Calculations on Cd3MgTe4 (No. 38) with r2SCAN+rVV10 yield an incompressibility of 42 GPa. With r2SCAN meta-GGA, we obtain for BiSc4Sb2Se (No. 10) an incompressibility of 71 GPa. Calculations on MnTiV4O12 (C2) with r2SCAN+U yield an incompressibility of 52 GPa. With r2SCAN+rVV10, we obtain for Er2BaSe4 (No. 62) an incompressibility of 60 GPa. Calculations on Bi2PdCa (No. 63) with r2SCAN+rVV10 yield an incompressibility of 66 GPa. Calculations on EuBN2 (No. 167) with r2SCAN meta-GGA yield an incompressibility of 133 GPa. Calculations on AlAgSc2 (No. 225) with r2SCAN meta-GGA yield an incompressibility of 85 GPa. With r2SCAN+rVV10, we obtain for MgCa2As2 (No. 36) an incompressibility of 48 GPa. With r2SCAN meta-GGA, we obtain for SnGaZr4N2 (No. 187) an incompressibility of 152 GPa. With r2SCAN meta-GGA, we obtain for Al8Ga2Hf (No. 71) an incompressibility of 88 GPa. With r2SCAN+rVV10, we obtain for LaBaSb (No. 139) an incompressibility of 34 GPa. Calculations on NbNiSn (F-43m) with r2SCAN meta-GGA yield an incompressibility of 156 GPa. With r2SCAN meta-GGA, we obtain for BiCaO2I (No. 63) an incompressibility of 45 GPa. With r2SCAN meta-GGA, we obtain for Cr3Al4 (I4/mmm) an incompressibility of 112 GPa. With r2SCAN meta-GGA, we obtain for V3Ta2C4 (No. 12) an incompressibility of 265 GPa. With r2SCAN meta-GGA, we obtain for NpNi2 (Fd-3m) an incompressibility of 131 GPa. Calculations on sodium bromate (NaBrO3) (No. 198) with r2SCAN meta-GGA yield an incompressibility of 33 GPa. Experiment gives it a bulk modulus of 30.8 GPa (298 K, adiabatic). Calculations on Rh2SbTe (P-6m2) with r2SCAN meta-GGA yield an incompressibility of 144 GPa. Calculations on Na2SnTeO6 (P-31c) with r2SCAN meta-GGA yield an incompressibility of 72 GPa. With r2SCAN meta-GGA, we obtain for LaMgAl (Imma) an incompressibility of 52 GPa. With r2SCAN meta-GGA, we obtain for InNiSc2 (No. 123) an incompressibility of 90 GPa. With r2SCAN+U, we obtain for Ta2Co4O9 (No. 165) an incompressibility of 179 GPa. As measured, it has a bulk modulus of 170.6 GPa (equation-of-state fit to high-pressure cell volumes). With r2SCAN meta-GGA, we obtain for Mn5WTi4 (No. 123) an incompressibility of 154 GPa. Calculations on LaNaSe2 (No. 166) with r2SCAN+rVV10 yield an incompressibility of 38 GPa. Calculations on Ca10P6O24S (No. 147) with r2SCAN meta-GGA yield an incompressibility of 90 GPa. Calculations on MnSbS2Br (No. 12) with r2SCAN+rVV10 yield an incompressibility of 42 GPa. Calculations on CrYC2 (No. 194) with r2SCAN meta-GGA yield an incompressibility of 158 GPa. With r2SCAN meta-GGA, we obtain for Ta2WGa2 (P4/mbm) an incompressibility of 216 GPa. With r2SCAN+rVV10, we obtain for ScY2Sb2 (No. 127) an incompressibility of 72 GPa. With r2SCAN meta-GGA, we obtain for In2Mg6Ca (No. 123) an incompressibility of 40 GPa. Calculations on BiZrMg6 (No. 38) with r2SCAN meta-GGA yield an incompressibility of 49 GPa. With r2SCAN meta-GGA, we obtain for HfTiSi2As2 (P4mm) an incompressibility of 132 GPa.